Pd2ZrGa in Fm-3m was studied in r²SCAN-L, where its lattice parameter a equals 6.444 Å. When Pd2ZrGa (Fm-3m) is measured, a = 6.375 Å (polycrystal, powder XRD). MnB4 in P21/c was studied in BLYP, where its lattice parameter a equals 5.535 Å, its lattice constant b equals 5.359 Å, its length of lattice vector c equals 5.562 Å and its angle β between lattice vectors a and c equals 115.20 degrees. As measured, MnB4 (P21/c) has a = 5.476, b = 5.367, c = 5.502 Å (monoclinic, Peierls-distorted, single crystal, 300 K, P21/c setting, single-crystal X-ray diffraction, on the paper's own axes). CrBaO₄ in #62 was studied in PBEsol, where its lattice parameter a equals 9.033 Å, its lattice constant b equals 5.478 Å and its length of lattice vector c equals 7.278 Å. In experiments on it, a = 9.117, b = 5.526, c = 7.335 Å (powder X-ray diffraction at ambient conditions, on the paper's own axes). CdBiO₂Cl in #11 was studied in PBE, where its lattice parameter a equals 6.430 Å, its lattice constant b equals 4.259 Å, its length of lattice vector c equals 7.641 Å and its angle β between lattice vectors a and c equals 94.73 degrees. Measurements on CdBiO2Cl (P21/m) find a = 7.588, b = 4.14, c = 6.059 Å (293 K, powder X-ray diffraction, on the paper's own axes). RhLa in #63 was studied in PBE, where its lattice parameter a equals 3.996 Å, its lattice constant b equals 11.417 Å and its length of lattice vector c equals 4.194 Å. Sn₂K₂S₅ in #15 was studied in r²SCAN, where its lattice parameter a equals 11.130 Å, its lattice constant b equals 7.835 Å, its length of lattice vector c equals 11.678 Å and its angle β between lattice vectors a and c equals 108.29 degrees. Within r²SCANh, K3NaSn3Se8 in P4/nbm is found to have a lattice parameter a of 8.230 Å and a length of lattice vector c of 13.773 Å. Within vdW-DF-cx, ilmenite NaBiO3 in R-3 is found to have a lattice parameter a of 5.623 Å and a length of lattice vector c of 16.088 Å. In the lab, it shows a = 5.56, c = 16.02 Å (diffraction).